DFT results

Q: What does DFT (PBEsol) give for NaLiSc2S4 in P3m1 (-1.5% biaxial strain in the (0001) plane)?
A: The average electron effective mass is 0.73 m_0.

In the lab, V3Ge (Pm-3n) shows a volume of 13.48 Å³/atom (diffraction).
Q: What does r²SCAN+D3(BJ)-ATM give for A15 V₃Ge in Pm3̄n?
A: The mean atomic volume is 13.1 Å^3/atom.

Task: estimate the PET-OMat-S (machine-learned potential) result for BeTiIrAl in F-43m (remark: without LO-TO splitting).
Answer: highest optical phonon frequency at Γ 378 cm-1

Task: estimate the DFT (r2SCAN) result for Sr2Pt3AuGa4 in P-4m2 (-1% biaxial strain in the (001) plane).
Answer: length of lattice vector a 4.434 angstrom, unit-cell parameter c 10.23 angstrom, crystal density 10.20 g/cm3, average nearest-neighbour interatomic distance 2.711 angstrom, minimum distance from Pt to its nearest neighbors 2.522 angstrom and longest center-to-vertex distance in the Pt coordination polyhedron 2.572 angstrom

Q: What does PBEsol+DMFT give for Sc4AgNi2Li in R-3m?
A: The calculated bandgap energy is 0.00 eV.

Task: estimate the hybrid DFT (HSE06) result for orthorhombic GaAl₄As₄Sb in Imm2 ((001) biaxial strain, ε = +0.75%).
Answer: calculated bandgap energy 1.63 eV

Task: estimate the r²SCAN+D3(BJ) result for triclinic Sn₂S₃Se in P1̄ (remark: doubtful).
Answer: average electron effective mass 0.38 m_0

Q: What does hybrid DFT (HSE06) give for Sc6CuTeSe in P-62c (remark: doubtful: it includes the strain energy of another functional's geometry)?
A: The E_form is -0.74 eV per atom.